According to PBEsol, Pb7S2Se2Te3 [#12] has an atomic volume of 30 A^3/atom.
At the optB86b-vdW level, ScNi4Ga [#65] shows an atomic volume of 13 A^3/atom.
According to BEEF-vdW, ScPtGa [#189] has an atomic volume of 18 A^3/atom.
At the PET-OMat-S (machine-learned potential) level, RbCrTe2 [R3m] shows an atomic volume of 31 A^3/atom.
According to LDA, GeO2 [#141] has an atomic volume of 10 A^3/atom. In the lab, GeO2 (P42/mnm) shows a volume of 9.23 Å³/atom (diffraction).
At the PBEsol level, HfMoSn [#139] shows an atomic volume of 20 A^3/atom.
At the LDA level, Ag3AsO4 [R3c] shows an atomic volume of 14 A^3/atom. In experiments on Ag3AsO4 (P-43n), the volume is 14.31 Å³/atom (diffraction).
According to PBEsol, Sn2Ge5Pb [R3m] has an atomic volume of 28 A^3/atom.
According to vdW-DF, RuIn3 [#136] (+1.6% [110] uniaxial strain) has an atomic volume of 25 A^3/atom.
According to PBEsol, CaIrO3-type MgGeO3 (+1.5% [010] uniaxial strain) has an atomic volume of 9 A^3/atom. Measurements on unstrained MgGeO3 (C2/c) find a volume of 10.88 Å³/atom (293 K, diffraction).
At the HSE06 level, AuGeAs2 [#12] (+1.5% equibiaxial strain in (010)) shows an atomic volume of 21 A^3/atom.
According to LDA, LiTaIrAl [#216] (at a pressure of 8 GPa) has an atomic volume of 13 A^3/atom.
At the PBEsol level, ZrTiAg [P4/nmm] shows an atomic volume of 18 A^3/atom.
According to rVV10, CBrN [#59] (at a pressure of 4 GPa) has an atomic volume of 17 A^3/atom.
According to PBEsol, ScAl2N3 [#119] (-1% [001] uniaxial strain) has an atomic volume of 12 A^3/atom.
At the rigid-ion Morse (force field) level, SnO2 [Pbca] (+1.5% biaxial strain in the (001) plane) shows an atomic volume of 12 A^3/atom. As measured, unstrained SnO2 (P42/mnm) has a volume of 11.97 Å³/atom (diffraction).
According to HSE06, HfZrTi2Ge2Si6 [#5] has an atomic volume of 16 A^3/atom.
According to r2SCAN+D3(BJ)-ATM, ilmenite-type ZnTiO3 [R-3] has an atomic volume of 10 A^3/atom.
According to AM05, TiAs [#187] (-1% equibiaxial strain in (0001)) has an atomic volume of 17 A^3/atom.
According to r2SCAN+D3(BJ), SO2 [#1] (remark: doubtful: two programs disagree under rVV10) has an atomic volume of 18 A^3/atom. In experiments on SO2 (Aea2), the volume is 18.45 Å³/atom (143 K, diffraction).
At the PBEsol level, Zn3SnTe4 [I-42m] shows an atomic volume of 32 A^3/atom.
At the PBEsol level, In6WO12 [#148] (-3% equibiaxial strain in (0001)) shows an atomic volume of 12 A^3/atom. In the lab, unstrained In6WO12 (R-3) shows a volume of 12.19 Å³/atom (diffraction).
According to BEEF-vdW, MgCd2Sn [#123] has an atomic volume of 24 A^3/atom.
According to r²SCAN, Cu2PdZn3 [#123] has an atomic volume of 13 A^3/atom.
At the PBEsol level, ZnZr2N [R3m] shows an atomic volume of 16 A^3/atom.
At the PBEsol level, KAlSeS [#5] shows an atomic volume of 32 A^3/atom.
According to r²SCAN, AlPO4 [#4] has an atomic volume of 15 A^3/atom. Experimentally, AlPO4 (P3121) has a volume of 12.86 Å³/atom (diffraction).
According to vdW-DF3-opt2, Mg2STe [#156] (-1% [0001] uniaxial strain) has an atomic volume of 28 A^3/atom.
At the GFN1-xTB (tight binding) level, Si3C [P-4m2] (+1.6% biaxial strain in the (001) plane) shows an atomic volume of 16 A^3/atom.
According to GFN1-xTB (tight binding), ZrSSe [#156] (at a pressure of 3 GPa) (remark: doubtful: it relaxed to a cell whose proportions differ from the given one's by over 8%) has an atomic volume of 22 A^3/atom.
At the BEEF-vdW level, WZrS2Se2 [#156] (+1.6% equibiaxial strain in (0001)) shows an atomic volume of 24 A^3/atom.
According to PET-OMat-S (machine-learned potential), Hf2AlN3 [#71] has an atomic volume of 11 A^3/atom.